We ran rev-vdW-DF2 on TaSnPt2Te8 (P2/m) and found that its cell volume per atom is 27.8 Å³ per atom.
When InAlSn4O2 (P-6m2) is calculated with SevenNet-0 (machine-learned potential), the cell volume per atom is 24.0 Å³ per atom.
When NaAg (Fd-3m) is calculated with DFT (LDA), the cell volume per atom is 19.0 Å³ per atom.
When Sc6AlInN8 (P2/m) (uniaxial strain ε = +0.5% along [010]) is calculated with PET-OMAD-S (machine-learned potential), the cell volume per atom is 11.0 Å³ per atom.
We ran DFT-PBEsol on HfTiWC (P-6m2) and found that its cell volume per atom is 14.8 Å³ per atom.
We ran PET-OMAD-S (machine-learned potential) on Ta4NbC5 (C2/m) and found that its cell volume per atom is 11.0 Å³ per atom.
When zinc-blende gallium nitride (F-43m) is calculated with DFT-PBE, the cell volume per atom is 11.8 Å³ per atom. Measurements on GaN (P63mc) find a volume of 11.52 Å³/atom (diffraction).
When TiMoC2 (Pmm2) is calculated with DFT-PBEsol, the cell volume per atom is 10.3 Å³ per atom.